Simulation summary

Task: estimate the PBE+D3(BJ) result for Au2 Cu1 (space group P-3m1, no. 164).
Answer: mean atomic volume 15.5 Å³/atom

Task: estimate the PBEsol result for B20 RuGe (-0.75% equibiaxial strain in (001)).
Answer: lowest optical-branch frequency at the BZ center (negative for an imaginary mode) 116.8 cm^-1

Task: estimate the MACE-MPA-0 (machine-learned potential) result for CsCl-type LiPb.
Answer: longitudinal wave velocity of the polycrystalline aggregate 2.528 km s⁻¹, isotropic aggregate VS 1.369 km s⁻¹ and θD from elastic constants 160.2 K

Task: estimate the LDA (VWN) result for 1T-VTe2 (space group P-3m1).
Answer: calculated bandgap energy 0.00 eV

Q: What does PBE give for ordered Ge0.75Si0.25 (space group P3m1, no. 156) (remark: without LO-TO splitting)?
A: The highest Γ-point phonon frequency is 382 cm^-1.

Task: estimate the PBE result for ordered Mg0.5Zn0.5SnO3 (space group R3, no. 146) (+2% equibiaxial strain in (11-20)).
Answer: strain energy 6.144 meV/atom and average in-plane stress (σxx + σyy)/2 (tensile > 0) 4.239 GPa

Task: estimate the PBEsol result for cubic Li3Bi (space group Fm-3m).
Answer: B0 30 GPa

Q: What does LAK give for B1 N1 (space group F-43m, no. 216)?
A: The calculated direct gap Eg,dir is 9.706 eV.
As measured, B1 N1 (hexagonal (layered), P63/mmc) has a smallest direct gap of 6.42 eV (film, 300 K, photocurrent excitation spectroscopy).

Task: estimate the PBEsol result for Al2 N1 P1 (space group P3m1, no. 156) (remark: without LO-TO splitting).
Answer: highest Γ-point phonon frequency 643 cm^-1

Q: What does PET-MAD-S 1.6 (machine-learned potential) give for ordered Si0.5Ge0.25Sn0.25 (space group P3m1, no. 156) (-1.6% uniaxial deformation along [11-20])?
A: The strain energy is 2.113 meV/atom and the σ_uniaxial (tensile > 0) is -1.678 GPa.

Task: estimate the GLLB-SC result for Hf1 N8 Si5 (space group I-4, no. 82).
Answer: average electron effective mass 0.40 mₑ

Task: estimate the r2SCAN result for Al6 As3 P1 Sb2 (space group P3m1, no. 156) (at 6 gigapascals).
Answer: average electron effective mass 0.35 mₑ

Task: estimate the SevenNet-0 (machine-learned potential) result for C6 Hf1 Ta5 (space group C2/m, no. 12) (+2.25% [010]/[001] shear strain).
Answer: strain energy 2.371 meV/atom and stress in shear 2.950 GPa

Task: estimate the optB88-vdW result for a 2D sheet of ordered AlSe0.5S0.5 (same cell size and shape as Ga2SeS).
Answer: calculated bandgap energy 2.15 eV

Task: estimate the MACE-MPA-0 (machine-learned potential) result for Sr2ZnWO6 (space group P21/c) (+1% biaxial strain in the (001) plane).
Answer: mean atomic volume 13.2 Å³/atom
As measured, unstrained Sr2ZnWO6 (P21/c) has a volume of 12.52 Å³/atom (diffraction).

Q: What does MACE-MPA-0 (machine-learned potential) give for Cd2BiNTe6 (space group P31m) (remark: without LO-TO splitting)?
A: The highest Γ-point phonon frequency is 469 cm^-1.

Q: What does PBE give for B20 FeSi (uniaxial ε_[001] = -3%, ε⊥ = 0) (remark: doubtful: the gap is so narrow that the bands may be crossed or inverted)?
A: The calculated direct gap Eg,dir is 0.149 eV.
In experiments on unstrained FeSi (cubic FeSi (B20), P213), the smallest direct gap is 0.07 eV (single crystal, 7 K, spectroscopic ellipsometry).

Task: estimate the PBE result for ordered Sc0.25Ga0.5Al0.25N (space group Pm, no. 6) (-1% uniaxial deformation along [010]).
Answer: a-axis length 5.264 angstrom, unit cell dimension b 3.235 angstrom, cell parameter along the c axis 5.693 angstrom, theoretical density 4.580 g/cm3, average nearest-neighbor distance 1.946 angstrom and minimum first-shell distance around Al 1.889 angstrom

Q: What does PET-MAD-S 1.6 (machine-learned potential) give for Al4 Ge4 Lu1 Sr1 (space group P2/m, no. 10)?
A: The shear modulus (VRH average) is 37.41 GPa and the isotropic Young's modulus in the Voigt–Reuss–Hill (VRH) scheme is 94.49 GPa.

Task: estimate the PBE result for Al1 C2 Ta3 (space group P63/mmc, no. 194) (-1% uniaxial deformation along [0001]).
Answer: mean density of states in a window of roughly ±0.4 eV centred on EF 0.199 states/eV per atom

Q: What does rev-vdW-DF2 give for As1 B2 Ga2 N3 (space group Pmm2, no. 25) (at 4 gigapascals)?
A: The a-axis length is 3.068 angstrom, the unit cell dimension b is 6.184 angstrom, the cell parameter along the c axis is 5.383 angstrom, the theoretical density is 4.521 g/cm3, the average nearest-neighbor distance is 1.710 angstrom and the minimum first-shell distance around N is 1.477 angstrom.

Q: What does PET-MAD-S 1.6 (machine-learned potential) give for NbW6 (space group Fmmm) (-1% uniaxial strain along [100])?
A: The strain energy is 1.511 meV/atom and the σ_uniaxial (tensile > 0) is -2.997 GPa.

Task: estimate the PBEsol result for GaVCGe (space group P3m1).
Answer: total magnetic moment per atom 0.18 μ_B/atom

Q: What does PBE give for delta′-NbN (space group P63/mmc)?
A: The isotropic aggregate VS is 4.723 km s⁻¹ and the θD from elastic constants is 704.0 K.
Measurements on NbN (hexagonal epsilon-NbN, P63/mmc) find a transverse speed of sound of 4.91 km/s (ceramic, 300 K, ultrasonic interferometry). Measurements on NbN (phase not stated) find a Debye temperature of 309 K.

Task: estimate the PBEsol result for ordered Ge1.5Si1.5N4 (space group C2, no. 5) ((100) biaxial strain, ε∥ = +4.5%, ε⊥ = 0).
Answer: average electron effective mass 0.28 mₑ

Task: estimate the r2SCAN+rVV10 result for BVCSi (space group R3m).
Answer: mean density of states in a window of roughly ±0.2 eV centred on EF 0.379 states/eV per atom and average Fermi velocity 3.874 10⁵ m/s

Task: estimate the PBEsol result for O2 Pb1 Sn1 Te1 (space group I4mm, no. 107).
Answer: mean density of states in a window of roughly ±0.2 eV centred on EF 0.303 states/eV per atom

Q: What does PBEsol give for HgAlO2 (space group R-3m)?
A: The mean density of states in a window of roughly ±0.2 eV centred on EF is 0.377 states/eV per atom and the average Fermi velocity is 3.628 10⁵ m/s.

Task: estimate the LDA result for ordered Mg0.5Zn0.5Se (space group P63mc, no. 186) (at 4 gigapascals).
Answer: relative volume change -5.702 %

Q: What does B3LYP give for beta-Mn2V2O7?
A: The largest on-site spin moment is 4.429 μ_B.
When Mn2V2O7 (alpha, triclinic, P-1) is measured, the ordered moment is 5.19 μB (single crystal, for Mn, 4 K, single-crystal neutron diffraction refinement).

Q: What does MACE-MPA-0 (machine-learned potential) give for YVAs2 (space group P4/mmm) (-3% biaxial strain in the (001) plane)?
A: The strain energy is 26.11 meV/atom and the average in-plane stress (σxx + σyy)/2 (tensile > 0) is -7.238 GPa.

Q: What does PBE+D3 give for As1 Ga1 (space group P63/mmc, no. 194)?
A: The density of states at the Fermi level is 0.418 states/eV per atom, the average Fermi velocity is 8.137 10⁵ m/s and the energy difference ΔE with respect to the zincblende phase is 333.2 meV/atom.